First-principles data

Formula & Symmetry & Case & Functional & Remark & Atomic volume [A^3/atom] & measured \\
\hline
ScPdNi$_{4}$ & F-43m & -3% uniaxial strain parallel to [110] & DFT-r2SCAN & - & 12 & - \\
CsRbAsBr$_{5}$ & Imm2 & - & r²SCAN+D3(BJ) & - & 37 & - \\
In$_{4}$Pb & C2/m & - & DFT-PBEsol & - & 27 & - \\
CGe$_{2}$Si$_{2}$ & Imm2 & - & PET-OMAD-S (machine-learned potential) & - & 17 & - \\
cubic BaTiO$_{3}$ & Pm-3m & - & SevenNet-l3i5+D3(BJ) (machine-learned potential) & - & 13 & volume 13.14 Å³/atom (298 K, diffraction) \\
Al$_{3}$P$_{2}$As & I-4m2 & - & DFT (LDA) & - & 21 & - \\
3C-AlN & - & - & DFT (LDA) & - & 10 & AlN (P63mc): volume 10.43 Å³/atom (diffraction) \\
ZrHfZn & I4mm & - & r²SCAN+SOC & - & 20 & - \\
YScAg$_{2}$S$_{4}$ & Cmm2 & - & DFT-PBEsol & - & 20 & - \\
Ag$_{2}$LiAsSe$_{4}$ & I-4 & - & SevenNet-0 (machine-learned potential) & - & 26 & - \\
La$_{3}$AlS$_{6}$ & P3m1 & - & DFT-HSE06 & - & 25 & - \\
LiHSe & Ama2 & - & r²SCAN+D4 & - & 18 & - \\
AlBN$_{2}$ & P3m1 & - & DFT-PBEsol & - & 8 & - \\
MgHgSe$_{2}$ & P-4m2 & under biaxial strain of +1.2% in the (001) plane & DFT-r2SCAN & - & 28 & - \\
CuAg$_{3}$In$_{2}$ & P1 & - & DFT-PBEsol & - & 17 & - \\
YScGa$_{2}$ & Amm2 & - & DFT-PBEsol & - & 21 & - \\
PbHgSSe & P3m1 & - & TM & - & 28 & - \\
Cs$_{2}$OsO$_{2}$Br$_{4}$ & C2/m & - & r²SCAN+D3(BJ)-ATM & - & 32 & - \\
BaCoSiO$_{6}$ & P312 & - & DFT-PBEsol & not the ground state & 13 & - \\
TlInBi$_{2}$O$_{8}$ & C2/m & - & r²SCANh & - & 16 & - \\
Y2FeZnC & P4/mmm & +2.4% uniaxial strain along [110] & HSE12s & - & 18 & - \\
HfS3 & P21/m & - & PET-OMat-S+D3(BJ) (machine-learned potential) & - & 20 & - \\
HfZrCo4 & F-43m & - & vdW-DF & - & 14 & - \\
BeZnPb2P2As2 & P1 & - & PET-MAD-S 1.6 (machine-learned potential) & - & 24 & - \\
Pb$_{2}$Ca$_{2}$IBr$_{7}$ & Cm & - & HSE06+D3(BJ) & - & 34 & - \\
Si$_{3}$Ge$_{3}$N$_{8}$ & R-3m & - & PET-MAD-S 1.6 (machine-learned potential) & - & 9 & - \\
Sr$_{3}$Bi$_{2}$Se$_{6}$ & R-3m & - & rVV10 & - & 31 & - \\
MgZnY4O8 & F-43m & - & DFT-HSE06 & - & 14 & - \\
In$_{2}$GeS & R-3m & - & r²SCAN-L & - & 23 & - \\
LiYCl$_{4}$ & C2/m & +2% uniaxial strain parallel to [010] & vdW-DF-cx & - & 24 & - \\
KTlO$_{2}$ & R3m & - & DFT-r2SCAN & - & 16 & - \\
RbAuF$_{4}$ & Immm & - & DFT-r2SCAN & - & 17 & RbAuF4 (I4/mcm): volume 18.86 Å³/atom (diffraction) \\